| Compound | Space group | System | Functional | Remark | Highest Γ-point phonon frequency [1/cm] | lab value |
|---|---|---|---|---|---|---|
| orthorhombic Cu₂CdGeS₂Se₂ | Fmm2 | -3.6% biaxial strain in the (001) plane, other dimensions held | hybrid DFT (HSE06) | without LO-TO splitting | 395 | - |
| CuAu-ordered GaAlN2 | P-4m2 | - | DFT (r2SCAN) | without LO-TO splitting | 709 | - |
| Ga4AsPSb2 | I-4 | - | hybrid DFT (HSE06) | without LO-TO splitting | 345 | - |
| orthorhombic TiGaSi | Cmcm | +1.6% uniaxial strain along [010], other dimensions held | DFT (PBEsol) | without LO-TO splitting | 397 | - |
| tetragonal Li₂LaAlO₄ | I4̄2m | +0.8% biaxial strain in the (110) plane | DFT (PBEsol) | without LO-TO splitting | 675 | - |
| hexagonal NiCu₂Sn₂ | P6̄m2 | +2.4% shear strain between [1-100] and [0001] | DFT (r2SCAN) | without LO-TO splitting | 244 | - |
| monoclinic GaBAsSb | Cc | - | DFT (r2SCAN) | without LO-TO splitting | 575 | - |
| monoclinic PbBiO₂F | P2₁/m | - | SevenNet-l3i5 (machine-learned potential) | without LO-TO splitting | 443 | - |
| Ba2HfS2Se2 | I4/mmm | - | DFT (PBEsol) | without LO-TO splitting | 359 | - |
| rhombohedral NiCoO₂ | R3̄m | +3.6% biaxial strain in the (0001) plane | hybrid DFT (HSE06) | without LO-TO splitting | 766 | - |
| monoclinic Zn₂HfO₄ | C2/m | +1% biaxial strain in the (010) plane, other dimensions held | MACE-MPA-0+D3(BJ) (machine-learned potential) | without LO-TO splitting | 693 | - |
| TiMoGeC3 | P3m1 | - | PET-OMat-S (machine-learned potential) | without LO-TO splitting | 767 | - |
| tetragonal TiCo₃Al₂ | P4/mmm | - | DFT (r2SCAN) | doubtful; without LO-TO splitting | 387 | - |
| cubic MnRh₂Ga | Fm3̄m | -1.5% uniaxial strain along [001] | DFT (PBEsol) | without LO-TO splitting | 244 | - |
| monoclinic HfZrNiS₄ | Cm | - | DFT (r2SCAN) | without LO-TO splitting | 377 | - |
| MgYSn2 | P4/mmm | +2.25% shear strain between [001] and [110] | HISS | without LO-TO splitting | 213 | - |
| tetragonal ordered In₀.₄Ga₀.₆N | I4̄m2 | - | PET-MAD-S 1.6+D3(BJ) (machine-learned potential) | without LO-TO splitting | 676 | - |
| hexagonal ScCuSi | P6₃/mmc | -1.6% biaxial strain in the (0001) plane | DFT (r2SCAN) | without LO-TO splitting | 385 | - |
| cubic BaWO₃ | Pm3̄m | - | hybrid DFT (HSE06) | without LO-TO splitting | 579 | - |
| orthorhombic Sr₂Au | Cmce | - | PET-MAD-S 1.6 (machine-learned potential) | without LO-TO splitting | 113 | - |
| tetragonal In₂SbSe | P4/mmm | on the lattice of In2SbTe | DFT (r2SCAN) | without LO-TO splitting | 131 | - |
| rhombohedral In₃Al₂P₄Sb | R3m | +4.5% biaxial strain in the (0001) plane | DFT (PBEsol) | without LO-TO splitting | 418 | - |
| 3R-CuInO₂ | - | - | PET-MAD-S 1.6 (machine-learned potential) | without LO-TO splitting | 660 | highest zone-centre phonon 678 cm⁻¹ (3-layer polytype, powder, Raman) |
| trigonal ZrTi₂SSe₅ | P3m1 | - | rVV10 | without LO-TO splitting | 322 | - |
| cubic MoIr₇ | Fm3̄m | - | SevenNet-0 (machine-learned potential) | without LO-TO splitting | 115 | - |
| orthorhombic TaMo₅ | Cmmm | - | DFT (PBEsol) | without LO-TO splitting | 271 | - |
| orthorhombic Sr₄BiAs | Cmcm | - | DFT (PBEsol) | without LO-TO splitting | 158 | - |
| NiB | Cmcm | +6.75% shear strain between [100] and [010] | hybrid DFT (HSE06) | without LO-TO splitting | 797 | - |
| ScMg6Y | P4/mmm | - | hybrid DFT (HSE06) | without LO-TO splitting | 242 | - |
| CdI2-type SiS₂ | - | -1.5% biaxial strain in the (0001) plane | HSE06+D3 | without LO-TO splitting | 614 | unstrained SiS2 (bulk chain structure of edge-sharing tetrahedra, Ibam): highest zone-centre phonon 630 cm⁻¹ (Raman) |
| orthorhombic La₂Ag₃AuSi₄ | C222 | at 4.5 GPa | DFT (r2SCAN) | without LO-TO splitting | 454 | - |
| trigonal CaInP | P3m1 | - | BLYP+D3 | without LO-TO splitting | 229 | - |